{"formula": "tetragonal MoGe2", "xc": "r2SCAN", "average DOS within approximately ±0.4 eV of the Fermi level [states/eV per atom]": 0.200}
{"formula": "Mg3YSc3", "sg": "P63/m", "case": "(0001) surface, 7.8 Å film", "xc": "r2SCAN+D3(BJ)-ATM", "work function Φ [eV]": 3.7}
{"formula": "AgCu4Sn", "sg": "F-43m", "case": "neutral Ag-site vacancy (V_Ag), 24 atoms per supercell, pure elements as reference", "xc": "LDA", "remark": "doubtful: it includes the strain energy of another functional's geometry", "formation energy E_f [eV]": 1.0}
{"formula": "chalcopyrite CdGeAs2", "sg": "I-42d", "case": "Fe atom occupying a Cd lattice site (Fe_Cd), substitution level 1/8", "xc": "r2SCAN", "calculated energy separation between the highest filled and lowest empty states [eV]": 0.123}
{"formula": "WIr7", "sg": "Fm-3m", "xc": "LAK", "average DOS within approximately ±0.4 eV of the Fermi level [states/eV per atom]": 0.647}
{"formula": "YScIrZn", "sg": "F-43m", "xc": "r2SCAN", "cell parameter a [Å]": 6.747, "mass density [g/cm^3]": 8.466, "mean distance to the closest neighbouring atom [Å]": 2.922, "shortest interatomic distance [Å]": 2.922}
{"formula": "Y3Mn2Ni7", "sg": "C2/m", "case": "Co atom occupying a Mn lattice site (Co_Mn), substitution level 1/6", "xc": "HSE06", "remark": "doubtful: it includes the strain energy of another functional's geometry", "substitution energy [eV]": 0.0}
{"formula": "ordered In0.5Ga0.5P0.375As0.625", "sg": "Pm", "xc": "SCAN+rVV10", "calculated largest spacing between adjacent energy levels near the Fermi level [eV]": 0.475, "calculated energy separation between the highest filled and lowest empty states [eV]": 0.475}
{"formula": "WN2", "sg": "P6422", "case": "(11-20) surface, 12.6 Å film", "xc": "r2SCAN", "mean distance to the closest neighbouring atom [Å]": 1.800, "geometric slab thickness excluding atomic radii [Å]": 11.71, "shortest interatomic distance [Å]": 1.721}
{"formula": "La2YGaN", "sg": "P4/mmm", "xc": "v2-sregTM", "average DOS within approximately ±0.4 eV of the Fermi level [states/eV per atom]": 0.513}
{"formula": "Ta4PdIr11", "sg": "Ama2", "case": "far pair", "xc": "HSE06", "remark": "doubtful: it includes the strain energy of another functional's geometry", "E_int of the pair (< 0 for attraction) [eV]": 0.009}
{"formula": "AgP2BiS6", "sg": "P-1", "case": "Ti atom occupying a Bi lattice site (Ti_Bi), substitution level 1/4", "xc": "r2SCAN", "calculated largest spacing between adjacent energy levels near the Fermi level [eV]": 0.952, "calculated energy separation between the highest filled and lowest empty states [eV]": 0.952, "lab value": "undoped AgP2BiS6 (P-1): band gap 1.7 eV (powder, 295 K, diffuse reflectance)"}
{"formula": "CdHg2Se2Te", "sg": "Cmc21", "case": "(110) surface, 13.2 Å film", "xc": "sX-LDA", "calculated band-gap energy [eV]": 1.2}
{"formula": "Cs6AlSb3", "sg": "P21/m", "case": "(0 1 0) facet, 9.7 Å slab", "xc": "PBEsol", "surface energy per unit area [J m⁻²]": 0.3}
{"formula": "CaGa4", "sg": "C2/m", "case": "(010) surface, 12.1 Å film", "xc": "vdW-DF-C09", "average DOS within approximately ±0.2 eV of the Fermi level [states/eV per atom]": 0.360}
{"formula": "ordered Mg0.25Cd0.125Zn0.625O", "sg": "R3m", "case": "neutral Cu interstitial defect (Cu_i), 48 atoms per supercell, pure elements as reference", "xc": "MACE-MPA-0 (machine-learned potential)", "formation energy E_f [eV]": 2.2}